Computed values

SbSe2 in C2/m, biaxial ε_∥ = -1%, (001) plane / HSE06+D3 (remark: doubtful: the result may have an error that comes from the set-up or the analysis) / distance from Se to its farthest first-shell neighbor: 2.859 Å
arsenic triselenide in C2/m / HSE06+D3 / calculated E_g: 1.04 eV; vs observed: As2Se3 (phase not stated): optical gap 1.78 eV (single crystal, 298 K, photon energy where absorption coefficient is 100 cm-1)
TiNbV2N4 in P4/mmm / PET-OMat-S (machine-learned potential) / formation energy: -1.16 eV per atom
full-Heusler MnCo2Ge, biaxial ε_∥ = +3%, (001) plane / MS-PBEl / net magnetic moment μ: 1.25 μB/atom; vs observed: unstrained MnCo2Ge (Fm-3m): saturation moment per atom 1.27 μB (low temperature compared to Tc, SQUID magnetometry)
Fe5SbAs3 in Imm2 / PBEsol / a: 3.727 Å / b-axis length: 9.733 Å / cell parameter along the c axis: 6.864 Å / crystal density: 8.346 g/cc / avg. NN distance r_NN: 2.382 Å / distance from antimony to the closest atom in its first coordination shell: 2.489 Å
NbRuCoAl in F-43m / LAK / net magnetic moment μ: 0.25 μB/atom
K2AgCoCl6 in P-3m1 / PBEsol / average electron effective mass: 1.59 mₑ
Ir7NiGe4 in C2/m / optB88-vdW / density of electronic states g(E) within roughly 0.4 eV on either side of the Fermi level: 0.592 states/eV per atom
Y3InN in Pm-3m, using the Y3TiN cell parameters / r2SCAN+SOC (remark: doubtful) / density of electronic states g(E) within roughly 0.2 eV on either side of the Fermi level: 0.401 states/eV per atom
Ti2Mo2Ru in I4/mmm, +2.4% strain applied along the [100] axis / PBEsol / volume per atom: 15.0 Å^3/atom
Ca2LuRuO6 in C2/m / r2SCAN / orientationally averaged effective hole mass (harmonic average): 2.380 mₑ / maximum local spin moment: 2.086 Bohr magnetons
Hf2ZrVN4 in Pmmm, at 9 GPa / HISS / calculated E_g: 0.00 eV
Ba3Sr2ZnO6 in C2 / MACE-MPA-0+D3(BJ) (machine-learned potential) / formation energy: -2.52 eV per atom
Mg2Rh2Ga3 in C2/m / SevenNet-l3i5 (machine-learned potential) (remark: doubtful: it relaxed to a cell whose proportions differ from the given one's by over 8%) / lowest zone-centre optic mode frequency (negative when imaginary): 74.76 cm^-1
Ba3In2O6 in I4/mmm, +0.75% uniaxial strain along [100] / r2SCAN / cell parameter along the c axis: 21.64 Å / crystal density: 6.382 g/cc / avg. NN distance r_NN: 2.255 Å / distance from barium to the closest atom in its first coordination shell: 2.559 Å / distance from Ba to its farthest first-shell neighbor: 2.787 Å / mean strain normal to the load axis: -0.297 %; vs observed: unstrained Ba3In2O6 (I4/mmm): a = 4.187, c = 21.704 Å (diffraction)
4H-silicon carbide in P63mc, initial space group P63mc / DD-RSH-CAM / calculated smallest direct gap: 4.569 eV; vs observed: SiC (3C, F-43m): smallest direct gap 5.8 eV (X5v-X1c critical point transition, assigned with band calculation, reflectivity)
SrPb4Se4S in Immm, biaxial ε_∥ = -1%, (100) plane / r2SCAN / volume per atom: 28.9 Å^3/atom
magnesium gallate in Pnma, +3.38% [100]/[010] shear strain / PET-OMAD-S (machine-learned potential) / strain energy E_s: 1.860 meV/atom / tangential stress: 1.839 GPa
ordered Mg0.5Zn0.5S0.5Se0.5 in Pm, biaxial ε_∥ = -0.8%, (001) plane / PBEsol (remark: without LO-TO splitting) / ω_max(Γ): 360 cm^-1
MnIr3Al2 in P-3m1 / PBEsol / incompressibility: 250 GPa
C5H5ClIN in P21/m, -0.75% strain applied along the [001] axis / HSE06+D3 / calculated smallest direct gap: 3.110 eV / orientationally averaged effective hole mass (harmonic average): 3.231 mₑ
La4Pb2O in I4/mmm / vdW-DF (remark: doubtful: it includes the strain energy of another functional's geometry) / formation energy: -1.22 eV per atom
Fe5Pb in P4/mmm / r2SCAN+rVV10 / formation energy: 0.25 eV per atom
Zr2MnZn in P4/mmm, at 7.5 GPa / PET-OMat-S (machine-learned potential) / volume per atom: 16.4 Å^3/atom